How well do first-principles methods describe CaS2C2O6F6 (R-3)?

Lattice constant c: experiment: 31.142 Å (synchrotron X-ray powder diffraction) | calculated: rev-vdW-DF2 31.66 Å; HSE06+D3 31.11 Å
Lattice constant a: experiment: 5.605 Å (synchrotron X-ray powder diffraction) | calculated: HSE06+D3 5.444 Å; rev-vdW-DF2 5.242 Å